DFT results

ScAgNiGa (space group P-3m1) / DFT (r2SCAN) / mean atomic volume: 16 A^3/atom
C4 Hf1 Ta1 W2 (space group C2/m) / DFT (PBEsol) / calculated band gap: 0.0 eV
Ca1 Te1 (space group R-3m) / DFT-LDA (remark: doubtful: the cell is unstable against strain in DFT) / c11: 43.92 GPa / c12: 44.50 GPa / c13: 2.98 GPa / c33: 16.10 GPa / c44: -5.13 GPa
K4CdCl6 (space group R-3c) / hybrid DFT (HSE06) / calculated lowest direct bandgap: 5.558 eV
Cd2 S7 Zn5 (space group R3m) / MACE-MPA-0 (machine-learned potential) (remark: without LO-TO splitting) / ω_max(Γ): 320 cm-1
C16H4I4N4 (space group P-1) / r2SCAN+D3(BJ)-ATM / heat of formation: 0.2 eV atom⁻¹
B2 C1 Pt2 Y1 (space group I4/mmm), +2% uniaxial strain along [001], other dimensions held / rev-vdW-DF2 / density of states N(E) averaged over approximately E_F ± 0.2 eV: 0.370 states/eV per atom
Ir1 Ti5 (space group C2/m) / hybrid DFT (HSE06) / heat of formation: -0.4 eV atom⁻¹
C7 Si2 Ti2 W3 (space group R3m), -1% uniaxial strain along [0001] / DFT (PBEsol) / mean atomic volume: 12 A^3/atom
Co1 Ni1 Sn2 Sr1 (space group P4/nmm), -0.5% biaxial strain in the (001) plane / DFT (r2SCAN) / mean atomic volume: 21 A^3/atom
Co1 Ga3 Ge2 Sc3 (space group P-62m) / DFT-LDA / mean atomic volume: 16 A^3/atom
half-Heusler LiInSn / DFT (PBEsol) / polycrystalline Poisson's ratio ν (Hill average): 0.248 / longitudinal acoustic velocity (polycrystalline average): 3.679 km/s / speed of sound (shear waves, polycrystal): 2.128 km/s / θ_D^el: 241.5 K
C6H14O5 (space group C2), at 3 GPa / HSE06+D3 / mean atomic volume: 7 A^3/atom
GeBr2 (space group P-3m1) / r2SCAN+rVV10 / c33: 23.40 GPa / c44: 6.93 GPa / polycrystalline Poisson's ratio ν (Hill average): 0.272
Ag1 Ca1 Te2 (space group P4/mmm) / DFT (r2SCAN) / heat of formation: -0.9 eV atom⁻¹
CuCo3Al2 (space group P4/mmm) / DFT (r2SCAN) (remark: doubtful: it relaxed to a cell whose proportions differ from the given one's by over 8%) / c13: 132.6 GPa / c33: 191.1 GPa / c44: 143.9 GPa / maximum spin magnetic moment on a single atom: 1.558 μ_B / μ_orb of the most magnetic element: 0.040 μ_B / polycrystalline Poisson's ratio ν (Hill average): 0.255
Cd1 Pb4 Se3 Te2 (space group R-3m) / PET-OMat-S (machine-learned potential) / c44: 20.97 GPa / polycrystalline Poisson's ratio ν (Hill average): 0.358 / longitudinal acoustic velocity (polycrystalline average): 2.861 km/s / speed of sound (shear waves, polycrystal): 1.344 km/s / θ_D^el: 143.9 K
Fe1 Mn1 Zn4 (space group Immm) / DFT (PBEsol) / density of states N(E) averaged over approximately E_F ± 0.2 eV: 0.557 states/eV per atom / spin polarisation of the electronic states near the Fermi level: -43.11 % / maximum spin magnetic moment on a single atom: 3.179 μ_B
Hf3 S3 Se2 Te1 (space group P3m1) / r2SCAN+D3(BJ) / density of states N(E) averaged over approximately E_F ± 0.2 eV: 0.158 states/eV per atom
Al1 As7 Ga6 In1 Sb1 (space group Cm), -0.5% uniaxial strain along [001] / DFT (r2SCAN) / d_max from Sb to its first coordination shell: 2.738 Å / mean transverse normal strain: 0.113 %
As2 Ca2 Cs1 K1 (space group P4mm) / LDA+SOC / θ_D^el: 171.7 K
Mg1 Te1 (space group P63/mmc), at 4 GPa / PET-MAD-S 1.6 (machine-learned potential) / mean atomic volume: 29 A^3/atom [measured: Mg1 Te1 (P63mc) at ambient pressure: volume 33.00 Å³/atom (diffraction)]
Cu1 O1 S1 Sc1 (space group R-3m) / DFT (PBEsol) / m_e*: 1.32 m_0
Cd2 Cu1 F8 Sr1 (space group Cmmm) / vdW-DF2 / maximum spin magnetic moment on a single atom: 0.742 μ_B